First-principles data

Q: What does r²SCAN give for Sr2LaNbO6 (C2/m)?
A: The density ρ is 5.503 g cm⁻³, the average nearest-neighbour interatomic distance is 2.142 Å, the unit-cell parameter a is 10.20 Å, the unit cell dimension b is 5.969 Å, the c-axis length is 6.018 Å and the conventional-cell β is 124.0 deg.

Q: What does r²SCAN give for La$_2$PTe (R$\bar{3}$m, #166)?
A: The density ρ is 5.864 g cm⁻³, the average nearest-neighbour interatomic distance is 3.071 Å, the unit-cell parameter a is 4.373 Å, the c-axis length is 22.38 Å and the average P-site bond length (6 nearest neighbors) is 2.996 Å.

Q: What does r²SCAN give for Fe$_5$Li (P4/mmm, #123)?
A: The density ρ is 6.361 g cm⁻³, the average nearest-neighbour interatomic distance is 2.444 Å, the unit-cell parameter a is 2.444 Å, the c-axis length is 12.50 Å and the average Fe-site bond length (12 nearest neighbors) is 2.603 Å.

Task: estimate the r²SCAN result for Ge4SSeTe2 (R3m).
Answer: density ρ 4.809 g cm⁻³, average nearest-neighbour interatomic distance 2.576 Å, unit-cell parameter a 4.948 Å, c-axis length 32.09 Å and average Ge-site bond length (4 nearest neighbors) 2.788 Å

Q: What does r²SCAN give for B20 rhodium silicide?
A: The density ρ is 8.458 g cm⁻³, the average nearest-neighbour interatomic distance is 2.483 Å, the unit-cell parameter a is 4.686 Å and the average Rh-site bond length (13 nearest neighbors) is 2.685 Å.
Experiment gives it a density of 8.5 g/cm³ (B20, X-ray density) and a = 4.675 Å.

Task: estimate the r²SCAN result for Ag2CaGeCl6 (R3).
Answer: density ρ 3.565 g cm⁻³, average nearest-neighbour interatomic distance 2.656 Å, unit-cell parameter a 6.879 Å, c-axis length 18.45 Å and average Ge-site bond length (6 nearest neighbors) 2.679 Å

Task: estimate the r²SCAN result for Sc$_3$IrRh$_2$Ga$_3$ (P$\bar{6}$2m, #189).
Answer: density ρ 8.296 g cm⁻³, average nearest-neighbour interatomic distance 2.669 Å, unit-cell parameter a 7.327 Å, c-axis length 3.195 Å and average Ir-site bond length (9 nearest neighbors) 2.685 Å

Q: What does PBEsol give for TaPSe (Immm, #71)?
A: The density ρ is 9.485 g cm⁻³, the average nearest-neighbour interatomic distance is 2.516 Å, the unit-cell parameter a is 3.421 Å, the unit cell dimension b is 4.838 Å, the c-axis length is 12.31 Å and the average Ta-site bond length (9 nearest neighbors) is 2.663 Å.